- InGaAs2 [Aem2]: PBE0 theoretical smallest direct gap 1.461 eV; vs experiment: Ga0.5In0.5As (alloy, F-43m): band gap 0.75 eV
- cuprite Cu2O, applied [001]–[110] shear of +6.75%: HSE06+D3(BJ) theoretical smallest direct gap 2.038 eV; vs experiment: unstrained Cu2O (cubic, Pn-3m): band gap 2.17 eV (298 K)
- cubic CsCu3HfSe4 [P-43m, no. 215]: GGA-PBEsol theoretical smallest direct gap 1.244 eV
- monoclinic Pb4ZnS4Se [Cm, no. 8]: HSE06@PBE theoretical smallest direct gap 1.652 eV
- β-quartz GeO2 [P6222, no. 180]: GGA-PBE theoretical smallest direct gap 3.189 eV; vs experiment: GeO2 (rutile, P42/mnm): band gap 4.68 eV (10 K, optical absorption)
- tetragonal ZnSnAs2 [I-42d, no. 122], lattice parameters set to ZnGeAs2 values: PBE+D3(BJ) theoretical smallest direct gap 0.430 eV; vs experiment: unstrained ZnSnAs2 (I-42d): band gap 0.59 eV (single crystal)
- tetragonal MgPbS2 [P-4m2, no. 115]: WC theoretical smallest direct gap 1.774 eV
- orthorhombic ZrHfSi2O8 [Imm2, no. 44]: r²SCAN theoretical smallest direct gap 3.638 eV
- LaAsO4 [I41/amd], at 12 GPa: HSE06+D3(BJ)-ATM theoretical smallest direct gap 6.495 eV
- orthorhombic CuSbSe2 [Pnma, no. 62], lattice parameters set to CuSbS2 values: LDA+U theoretical smallest direct gap 1.227 eV
- monoclinic Sc5AlN6 [C2/m, no. 12], (001) plane strained biaxially by +3%: HSE theoretical smallest direct gap 1.411 eV
- trigonal ordered Hg0.5Zn0.5S [P3m1, no. 156], under 8 GPa: HSE theoretical smallest direct gap 0.797 eV